[r²SCAN] Cu2CdSnTe4 (space group I-42m, No. 121), Mn atom occupying a Cu lattice site (Mn_Cu), 6.25% Mn: lattice parameter a = 6.273 Å, lattice parameter c = 12.42 Å, average bond length at the dopant site (4 nearest neighbors) = 2.727 Å, lattice volume change on a per-atom basis = 1.021 %
[PBEsol] ErMn2Ge2 (space group I4/mmm, No. 139): lattice parameter a = 3.886 Å, lattice parameter c = 10.65 Å, density = 8.723 g/cm3, nearest-neighbor distance averaged over all atoms = 2.518 Å, minimum distance between any two atoms = 2.390 Å [experiment: a = 3.977, c = 10.845 Å (CeAl2Ga2 type)]
[r²SCAN] YRuIn3 (space group Pm-3m, No. 221), Pt atom occupying a Ru lattice site (Pt_Ru), 1 in 6: lattice parameter a = 6.842 Å, average bond length at the dopant site (8 nearest neighbors) = 2.881 Å, lattice volume change on a per-atom basis = 0.424 %
[r²SCAN] KOsOCl4, sheet: lattice parameter a = 3.691 Å, lattice constant b = 7.281 Å, thickness d from the bottommost to the topmost atom = 3.321 Å
[r²SCAN] Ta2Nb4C3N3 (space group P-3m1, No. 164), S atom occupying a N lattice site (S_N) (next to 6 Ta), 1 in 12: lattice parameter a = 3.164 Å, lattice parameter c = 15.61 Å, average bond length at the dopant site (6 nearest neighbors) = 2.498 Å, lattice volume change on a per-atom basis = 2.045 %
[r²SCAN] CaV2O5 (space group Pmmn, No. 59), Al atom occupying a vanadium lattice site (Al_V), 1 in 8: lattice parameter a = 3.543 Å, lattice constant b = 11.29 Å, lattice parameter c = 4.935 Å, average distance from the dopant atom to the nearest neighboring atom = 1.712 Å, lattice volume change on a per-atom basis = -0.842 %
[rVV10] Bi3InSe6 (space group Cm, No. 8), Si atom occupying a Bi lattice site (Si_Bi) (site 2 of 3), 1 in 9: lattice parameter a = 7.189 Å, lattice constant b = 4.162 Å, lattice parameter c = 19.31 Å, average bond length at the dopant site (6 nearest neighbors) = 2.856 Å, lattice volume change on a per-atom basis = -1.292 %
[PBEsol] Na2Cd2PBi (space group Cm, No. 8): lattice parameter a = 8.180 Å, lattice constant b = 4.782 Å, lattice parameter c = 8.194 Å, density = 5.613 g/cm3, nearest-neighbor distance averaged over all atoms = 2.788 Å, mean Bi–neighbor distance (8 nearest neighbors) = 2.996 Å
[r²SCAN] Mn5Si3-type Zr5Si3 (space group P63/mcm), Li substituting for Si, 1 in 12: lattice parameter a = 8.000 Å, lattice parameter c = 5.593 Å, average bond length at the dopant site (11 nearest neighbors) = 2.953 Å, lattice volume change on a per-atom basis = 0.453 %
[r²SCAN] Zr2PdAu3 (space group P4mm): lattice parameter a = 3.552 Å, lattice parameter c = 8.710 Å
[r²SCAN] Si8CGe7 (space group Pm), Al substituting for Si (site 3 of 8), 1 in 16: lattice parameter a = 6.636 Å, lattice constant b = 3.822 Å, lattice parameter c = 12.75 Å, average bond length at the dopant site (4 nearest neighbors) = 2.395 Å, lattice volume change on a per-atom basis = 0.673 %
[r²SCAN] In4SnSe8 (space group R3m, No. 160), P atom occupying a Se lattice site (P_Se) (next to 3 In), 1 in 16: lattice parameter a = 7.979 Å, lattice parameter c = 19.39 Å, average bond length at the dopant site (3 nearest neighbors) = 2.560 Å, lattice volume change on a per-atom basis = -0.004 %
[r²SCAN] SrRhCoSn2 (space group P4/nmm, No. 129): lattice parameter a = 4.517 Å, lattice parameter c = 10.34 Å, density = 7.664 g/cm3, nearest-neighbor distance averaged over all atoms = 2.738 Å, mean Sr–neighbor distance (18 nearest neighbors) = 3.487 Å
[r²SCAN] Tl2InBiBr6 (space group R3, No. 146), Cd atom occupying a Tl lattice site (Cd_Tl) (site 2 of 2), 1 in 8: lattice parameter a = 8.098 Å, lattice parameter c = 20.54 Å, average bond length at the dopant site (6 nearest neighbors) = 3.139 Å, lattice volume change on a per-atom basis = -1.236 %
[r²SCAN] Sc5Ge3 (space group P6_3/mcm, No. 193), Zr atom occupying a Sc lattice site (Zr_Sc) (8-fold site), 1 in 20: lattice parameter a = 7.943 Å, lattice parameter c = 5.894 Å, average bond length at the dopant site (8 nearest neighbors) = 2.883 Å, lattice volume change on a per-atom basis = 0.047 %
[r²SCAN] Ge2Si5 (space group C2/m, No. 12), Ga atom occupying a Si lattice site (Ga_Si) (site 3 of 5), 1 in 30: lattice parameter a = 17.00 Å, lattice constant b = 3.892 Å, lattice parameter c = 9.540 Å, average bond length at the dopant site (4 nearest neighbors) = 2.396 Å, lattice volume change on a per-atom basis = 0.307 %
[PBEsol] VMo2, slab model of the (010) surface, about 11 Å thick ({110} on the underlying cubic axes): lattice parameter a = 2.686 Å, lattice constant b = 7.465 Å, nearest-neighbor distance averaged over all atoms = 2.581 Å, thickness d from the bottommost to the topmost atom = 8.619 Å
[r²SCAN] Cu2HgGeSe3Te (space group Cm): lattice parameter a = 8.349 Å, lattice constant b = 8.326 Å, lattice parameter c = 6.980 Å
[r²SCAN] CuGaSiO4 (space group I2_12_12_1, No. 24): lattice parameter a = 6.725 Å, lattice constant b = 6.767 Å, lattice parameter c = 6.913 Å
[HSE06] Na2YTlBr6 (space group R3), Pb substituting for Tl, 1 in 4: lattice parameter a = 7.584 Å, lattice parameter c = 20.70 Å, lattice volume change on a per-atom basis = -0.004 %
[r²SCAN] Pb2ZrNbO6 (space group R3m, No. 160), In atom occupying a Pb lattice site (In_Pb) (site 1 of 2), 1 in 8: lattice parameter a = 5.814 Å, lattice parameter c = 14.39 Å, average bond length at the dopant site (3 nearest neighbors) = 2.763 Å, lattice volume change on a per-atom basis = -0.267 %
[HSE06] Cu2Ge3O8 (space group C2/m, No. 12) (remark: not the ground state): lattice parameter a = 9.815 Å, lattice constant b = 5.627 Å, lattice parameter c = 4.943 Å, density = 5.867 g/cm3, nearest-neighbor distance averaged over all atoms = 1.885 Å, lattice angle β of the conventional cell = 101.2 degrees
[PBEsol] ScAlGe (space group I4/mmm, No. 139), Si atom occupying a Ge lattice site (Si_Ge), 1 in 10: lattice parameter a = 3.920 Å, lattice parameter c = 13.67 Å, average bond length at the dopant site (9 nearest neighbors) = 2.732 Å, lattice volume change on a per-atom basis = -0.365 %
[r²SCAN] Zn2Si3O8 (space group C2/m, No. 12), H atom occupying an O lattice site (H_O) (site 1 of 4), 1 in 24: lattice parameter a = 11.39 Å, lattice constant b = 2.804 Å, lattice parameter c = 9.440 Å, lattice volume change on a per-atom basis = 1.715 %
[r²SCAN] Ca2YAu3 (space group C2/m), Hf substituting for Y, 1 in 4: lattice parameter a = 5.043 Å, lattice constant b = 15.38 Å, lattice parameter c = 3.557 Å, average bond length at the dopant site (8 nearest neighbors) = 2.873 Å, lattice volume change on a per-atom basis = -1.250 %
[r2SCAN+D3(BJ)] In2Te5 (space group P1), Si substituting for In (site 2 of 2), 1 in 8: lattice parameter a = 4.386 Å, lattice constant b = 8.484 Å, lattice parameter c = 13.61 Å, average bond length at the dopant site (4 nearest neighbors) = 2.569 Å, lattice volume change on a per-atom basis = -0.905 %
[HSE06] SrCu2SiS4 (space group I-42m, No. 121): lattice parameter a = 6.247 Å, lattice parameter c = 8.212 Å, density = 3.845 g/cm3, nearest-neighbor distance averaged over all atoms = 2.299 Å, minimum distance between any two atoms = 2.123 Å [experiment: SrCu2SiS4 (phase not stated): density 3.825 g/cm³ (X-ray density, trigonal)]
[r²SCAN] W2GaSi3 (space group P4mm, No. 99): lattice parameter a = 3.219 Å, lattice parameter c = 8.035 Å
[HSE06] Hf3ZrO8 (space group C2/m, No. 12), vanadium atom occupying a Hf lattice site (site 1 of 2), 1 in 12: lattice parameter a = 9.633 Å, lattice constant b = 6.431 Å, lattice parameter c = 4.818 Å, average bond length at the dopant site (6 nearest neighbors) = 1.966 Å, lattice volume change on a per-atom basis = -1.495 %
[HSE06] tin niobate (space group C2/c, No. 15), vanadium atom occupying a Nb lattice site, 1 in 8: lattice parameter a = 17.06 Å, lattice constant b = 4.845 Å, lattice parameter c = 5.585 Å, average bond length at the dopant site (6 nearest neighbors) = 1.932 Å, lattice volume change on a per-atom basis = -1.249 %
[PBEsol] Cs2NpBr6 (space group Fm-3m, No. 225): lattice parameter a = 10.96 Å, density = 4.955 g/cm3, nearest-neighbor distance averaged over all atoms = 2.987 Å, minimum distance between any two atoms = 2.733 Å [experiment: a = 11.082 Å (diffraction)]
[r²SCAN] Pt2Ge (space group P31m, No. 157), Ni atom occupying a Pt lattice site (Ni_Pt) (11-fold site), 1 in 18: lattice parameter a = 6.700 Å, lattice parameter c = 3.550 Å, average bond length at the dopant site (11 nearest neighbors) = 2.773 Å, lattice volume change on a per-atom basis = -0.926 %